Computed values

crystal & space group & case & method & mean atomic volume [Å3/atom] & measured \\
\hline
SnSi5C6 & P3m1 & under uniaxial strain of +0.8% in the [0001] direction & GFN1-xTB (tight binding) & 11.7 & - \\
cubic BaTiO3 & - & under biaxial strain of +1.6% in the (001) plane & rigid-ion Morse (force field) & 13.0 & unstrained BaTiO3 (Pm-3m): volume = 12.86 Å³/atom (diffraction) \\
TiSiO4 & P-6m2 & under uniaxial strain of +1% in the [11-20] direction & PET-OMat-S (machine-learned potential) & 21.0 & - \\
HfTi5N6 & C2/m & -0.8% biaxial strain in the (010) plane & DFT-LDA & 9.4 & - \\
cuprite Cu2O & - & under biaxial strain of +1.2% in the (001) plane & DFT (PBEsol) & 12.8 & unstrained Cu2O (Pn-3m): volume = 12.97 Å³/atom (diffraction) \\
CeGa2 & P6/mmm & - & PET-OMat-S (machine-learned potential) & 22.3 & - \\
ordered In0.5Al0.5Sb & R3m & under biaxial strain of +1.5% in the (0001) plane & SCAN & 32.6 & - \\
Hf9V4Si & P6_3/mmc & - & DFT (PBE) & 19.4 & - \\